According to r²SCAN+U, 2H-YCuO2 [P63/mmc] (temperature: 300) has a lattice thermal conductivity along c at 300 K by the Boltzmann equation in r2SCAN+U of 29.64 W/(m K).

According to r2SCAN, RbFe3Te3 [P2_1/m, #11] has an energy of formation of -0.35 eV per atom.

According to r2SCAN, Y2CuP2 [P6_3/mmc, #194] has a volume of 19.4 Å³ per atom.

According to r²SCAN0, SrB2O4 [Pccn] has a volume of 11.3 Å³ per atom. Experiment gives SrB2O4 (Pbcn) a volume of 12.26 Å³/atom (293 K, diffraction).

At the r2SCAN level, half-Heusler ZrCoSb [F-43m] shows a mean linear thermal expansion at 300 K in the full quasi-harmonic approximation by r2SCAN of 8.0 10⁻⁶/K and a share of the positive part of the expansion at 300 K that modes with a negative Grüneisen parameter cancel, by r2SCAN of 0.00 %. Experiment gives it a linear thermal expansion coefficient of 7.5 10⁻⁶/K (powder, 300 to 1073 K, high-temperature XRD in He).

At the Eliashberg theory (on r²SCAN's linear response, with PBEsol's spin-orbit correction) level, HfRuP [P4/nmm, #129] shows a Sommerfeld coefficient γ in r2SCAN, with any correction for spin-orbit coupling of 7.70 mJ/(mol K²), a superconducting temperature by anisotropic Eliashberg theory in r2SCAN, with any correction for spin-orbit coupling of 5.8 K, an electron-phonon coupling λ of 0.74, a superconducting temperature by isotropic Eliashberg theory of 5.1 K, a spread of the superconducting gap over the Fermi surface in r2SCAN, with any correction for spin-orbit coupling of 51 % and a London penetration depth without defects in r2SCAN, with any correction for spin-orbit coupling of 61 nm. In the lab, HfRuP (P-62m) shows a superconducting temperature of 12.7 K (the upper end of a transition 1.6 K wide, by ac magnetic susceptibility, on a sintered polycrystal).

According to r2SCAN, the (110) surface of Rh5Si3 [Pbam] has a surface energy of 2.03 J/m².

At the DD-r²SCANH with spin-orbit coupling level, zinc-blende beryllium telluride shows a calculated band gap of 2.75 eV. In the lab, BeTe (F-43m) shows a band gap of 2.8 eV (zinc blende, 300 K, indirect, optical reflection).

At the r2SCAN level, pyrochlore lutetium stannate shows a volume of 12.4 Å³ per atom.

According to r²SCAN+U, LaCu2O4 [I41/a] has a bulk modulus of 156 GPa.

According to GW (G₀W₀@r²SCAN), Li4Al3NbO8 [R3m] (start: r²SCAN) has a calculated band gap of 3.20 eV.

At the r2SCAN level, LiMg4GaSi [P4/mmm, #123] shows an energy of formation of -0.18 eV per atom.

At the r²SCAN, from the optical spectrum level, Sc2HfSe4 [Cmmm] shows a plasma energy of the free electrons of 4.05 eV.

According to r²SCAN+U, NaMoO2 [P6_3/mmc, #194] has a calculated band gap of 3.27 eV.

At the r2SCAN level, GaSi4C4N [R3m, #160] shows a density of 3.86 g/cm³, an energy above competing phases of 42 meV/atom and a cohesive energy of 6.05 eV/atom.

According to HSE06, CdSnGeAsP [P1, #1] has a volume of 24.1 Å³ per atom.

At the r²SCAN+U level, CaThV2O8 [I-4, #82] shows a calculated band gap of 3.35 eV.

At the r²SCAN+rVV10 level, Ca2InSb13 [Fm-3m, #225] shows a bulk modulus of 55 GPa.

According to r²SCAN+rVV10, Sr11GaBi6Sb3 [Iba2, #45] has a shear modulus of 22 GPa and a Young's modulus of 55 GPa.

According to r²SCAN+rVV10, Sb2As [P-3m1, #164] has an energy of formation of 0.08 eV per atom.

According to r2SCAN, Ba5Sn3 [I4/mcm] has a density of 4.90 g/cm³, an energy above competing phases of 16 meV/atom, a cohesive energy of 3.27 eV/atom and a states at Fermi level of 0.21 per eV per atom.

At the r2SCAN level, ScTiB4 [Pmmm, #47] (spin-orbit: if heavy) shows a phonon-limited resistivity at 300 K along the best direction of 7.80 μΩ cm, a ratio of the highest to the lowest resistivity by direction of 1.33, a phonon-limited resistivity at 77 K by Ziman's formula in r2SCAN, with any correction for spin-orbit coupling of 0.24 μΩ cm, a rise of the phonon-limited resistivity with temperature at 300 K in r2SCAN, with any correction for spin-orbit coupling of 0.547 % per K, a Drude lifetime of the electrons at 300 K in r2SCAN, with any correction for spin-orbit coupling of 24.2 fs and a plasma energy in r2SCAN, with any correction for spin-orbit coupling of 4.84 eV.

At the r²SCAN, from the optical spectrum level, ordered MgHf0.5Zr1.5N3 [C2, #5] shows a plasma energy of the free electrons of 4.90 eV.

According to r2SCAN, Li6C3Cl2 [P21/c] (temperature: 300) has a lattice thermal conductivity in its best direction at 300 K by the Boltzmann equation in r2SCAN of 2.42 W/(m K), a mean lattice thermal conductivity with one isotope of each element at 300 K by the Boltzmann equation in r2SCAN of 2.24 W/(m K), a share of the heat-carrying phonons' scattering that is by four-phonon collisions at 300 K by the Boltzmann equation in r2SCAN of 13.4 %, a free path beyond which half of the heat is carried at 300 K by the Boltzmann equation in r2SCAN of 13.6 nm, a lattice thermal conductivity along a at 300 K by the Boltzmann equation in r2SCAN of 2.18 W/(m K) and a lattice thermal conductivity along b at 300 K by the Boltzmann equation in r2SCAN of 2.42 W/(m K).